Formula; Space group; System; Theory; Remark; Result; lab value
Ga2Se2Te; R-3m; -; HSE03; -; calculated band gap 0.00 eV; -
Bi3Sb3SeS2Te6; -; sheet, -0.8% biaxial strain in its plane; PBE+D3(BJ); doubtful; conduction band minimum below the vacuum level 4.02 eV; -
ordered Na0.5Li0.5Ta0.5Nb0.5O3; C2; -1% [001] uniaxial strain; r2SCAN+rVV10; -; calculated band gap 4.23 eV; -
ordered BaHf0.75Zr0.25S3; P-1; -; HSE06@PBE; -; calculated lowest direct bandgap 2.156 eV; -
Al12P6As3BiSb2; P1; -; GGA-PBE; doubtful; effective mass of electrons 0.33 m₀; -
ilmenite-type SnMnO3; -; [11-20]–[0001] shear strain: +1.5%; GGA-PBEsol; not the ground state; magnetic moment 1.00 μB/atom; -
ZnSnSe2; R-3m; -; PET-MAD-S 1.6 (machine-learned potential); -; second-order elastic constant C44 25.37 GPa; -
Ga2PbO4; Cc; +1.5% biaxial strain parallel to (001), zero out-of-plane strain; PBE0@PBE; -; calculated band gap 5.44 eV; -
Bi2Ta3Sc3; Amm2; pressure: 2 GPa; PET-OMAD-S (machine-learned potential); -; cell volume per atom 20.0 Å³/atom; -
ordered TaMoS2.5Te1.5; Cm; -; PBE+D3(BJ); doubtful; average DOS within approximately ±0.4 eV of the Fermi level 0.451 states/eV per atom; -
Al2InP2Sb; P3m1; -; PET-MAD-S 1.6 (machine-learned potential); without LO-TO splitting; maximum zone-center phonon frequency (no LO-TO splitting) 426 1/cm; -
Cd2ZnTe3; I-4m2; -3% biaxial strain in the (001) plane, other dimensions held; GGA-PBE; -; "mean nearest-neighbor separation 2.716 Å; minimum distance from Zn to its nearest neighbors 2.645 Å; maximum first-shell bond length around zinc 2.645 Å"; -
Li4TiCO6; C2; -1% biaxial strain in the (001) plane; GGA-PBEsol; -; calculated band gap 4.25 eV; -
SnSb2Te4; -; sheet, +1.5% biaxial strain in its plane; PET-MAD-S 1.6 (machine-learned potential); -; "strain energy 2.517 meV/atom; average in-plane stress σ2D (+ tensile, − compressive) 1.126 N/m"; -
NaH4GaO4; P2/m; -; PBE+D3; -; calculated lowest direct bandgap 2.933 eV; -
Si-XII; -; -1% [0001] uniaxial strain; r²SCAN; without LO-TO splitting; maximum zone-center phonon frequency (no LO-TO splitting) 482 1/cm; unstrained Si (Fd-3m): highest zone-centre phonon 520 cm⁻¹ (Raman scattering)
ordered W0.25Mo0.75S2; P-6m2; -; PBE+D3(BJ); -; "lowest zone-center optical phonon frequency (negative if imaginary) 22.49 1/cm; mean electronic dielectric constant ε∞ 12.48; n_avg (long-wavelength limit, mean over directions) 3.533"; -
FeMo; P4/mmm; -; LDA; -; magnetic moment 0.88 μB/atom; -
As3Ga3N4Sb2; P3m1; pressure: 2 GPa; r2SCAN+rVV10; -; average DOS within approximately ±0.4 eV of the Fermi level 0.317 states/eV per atom; -
MoS2; -; two-dimensional crystal, +1.6% in-plane uniaxial strain perpendicular to the shortest lattice vector; GGA-PBE; -; "strain energy 2.597 meV/atom; in-plane uniaxial stress (+ tensile, − compressive) 1.889 N/m"; -
chalcopyrite InCuS2; -; -; GGA-PBE; -; cell volume per atom 21.9 Å³/atom; volume 21.22 Å³/atom (diffraction)
LiFeVO4; Cmcm; -; PBE+U; -; magnetic moment 0.00 μB/atom; -
SnHgN2; P-6m2; -; PBE+D3(BJ); doubtful; density of states at the Fermi level 0.335 states/eV per atom; -
CoNiF4; Cmmm; +3.6% biaxial strain in the (001) plane; LDA+U; doubtful: the cell isn't fully relaxed; "maximum local spin moment 2.695 μ_B; strain energy 2.174 meV/atom; average in-plane normal stress (+ tensile, − compressive) 5.143 GPa"; -
Bi2GaTl; P4/mmm; -; GGA-PBE; -; average DOS within approximately ±0.2 eV of the Fermi level 0.480 states/eV per atom; -
Ru2PbSrO6; Amm2; (001) plane strained biaxially by +0.8%; GGA-PBE; -; average DOS within approximately ±0.2 eV of the Fermi level 0.537 states/eV per atom; -
MnP-type NiSi; -; (010) plane strained biaxially by -1.6%; r²SCAN; -; average DOS within approximately ±0.2 eV of the Fermi level 0.227 states/eV per atom; -
ordered InSe0.5S0.5; -; two-dimensional crystal, uniaxial strain εxx = +4.8%, x ∥ shortest lattice vector; GGA-PBE; doubtful; E_vac − E_VBM 6.05 eV; -
ordered GaTe0.5Se0.5; P6_3mc; -; WC; -; calculated band gap 0.26 eV; GaTe0.5Se0.5 (alloy, monoclinic, C2/m): band gap 1.8 eV (nanostructure, photoluminescence)
vacancy-ordered double perovskite TiRb2Cl6; -; -; GW (G₀W₀@PBE); -; calculated band gap 4.80 eV; -
MgSnO2; P4mm; -; rev-vdW-DF2; -; "cell parameter a 3.868 Å; lattice parameter c 4.800 Å; mass per unit volume 4.046 g/cm3; mean nearest-neighbor separation 2.056 Å"; -
ordered In0.6Al0.4As0.4Sb0.6; Imm2; -; GGA-PBE; -; cell volume per atom 31.1 Å³/atom; -